r2SCAN+rVV10 gives CsCl-type MgRh in Pm-3m an atomic volume of 14.6 A^3/atom. In the lab, MgRh (Pm-3m) shows a volume of 14.88 Å³/atom (diffraction). r²SCAN predicts that NiPt3Si4 in Pm has an atomic volume of 14.3 A^3/atom. r²SCAN gives OsRh31Ge16 in Pm an atomic volume of 13.9 A^3/atom. r2SCAN+U predicts that GeMoO5 in P4/n has an atomic volume of 12.4 A^3/atom. r²SCAN gives La5YO8(NO3)2 in P-1 an atomic volume of 16.0 A^3/atom. r2SCAN+rVV10 gives Rb3AuSe2 in R-3c an atomic volume of 38.1 A^3/atom. r²SCAN predicts that Si3N4 in C2/m has an atomic volume of 10.9 A^3/atom. As measured, Si3N4 (P63/m) has a volume of 10.40 Å³/atom (295 K, diffraction). r²SCAN predicts that Mg2ZnAs2 in P3m1 has an atomic volume of 19.9 A^3/atom.